Computed values

crystal  space group  system  functional  calculated smallest direct gap [eV]  measured
CsHgAs3O6  R3  +2% biaxial strain in the (0001) plane, other dimensions held  HSE06@PBE  2.876  -
LuGaAl2O6  C2/m  -  HSE06@PBE  5.612  -
bütschliite K2CaC2O6  -  (0001) in-plane biaxial strain of -1.5%  DFT-PBE  4.326  -
Pb2SeSO6  Pm  -2% biaxial strain in the (010) plane  HSE06@PBE  4.123  -
ordered CdTe0.75Se0.25  P-43m, cubic  -  r2SCAN+D3(BJ)  1.174  -
CsCdF3  Pm-3m, cubic  -  HSEsol  6.960  -
Pb3Ti2SnO9  Cm  -  HSEsol  3.337  -
ilmenite NaSbO3  R-3  +2.4% biaxial strain in the (0001) plane, other dimensions held  SCAN  2.837  unstrained NaSbO3 (ilmenite, R-3): band gap = 3.6 eV
SnGeSi2O8  P3, trigonal  external pressure of 4 GPa  HSE06@PBE  5.015  -
CrMoO6  -  sheet, +0.5% biaxial strain in its plane  DFT-HSE06  2.812  -
Ca4BiI5  I4/mmm  -  GLLB-SC  3.354  -
Zn3SiO5  P4/nmm, tetragonal  (001) in-plane biaxial strain of +1%  PBE0@PBE  4.117  -
wurtzite InN  P63mc  -  DFT-HSE06  0.718  band gap = 0.7 eV (photoluminescence)
GaTe  R3m, rhombohedral  -  GW (G0W0 from PBEsol)  1.190  GaTe (P63/mmc): smallest direct gap = 1.45 eV (film, optical transmission)
SnGeO2  Cmc21  at 1 GPa  GLLB-SC  3.189  -
tetragonal SrHfO3  I4/mcm, tetragonal  -  DFT-r2SCAN  4.705  SrHfO3 (Pnma): band gap = 6.1 eV (film, spectroscopic ellipsometry)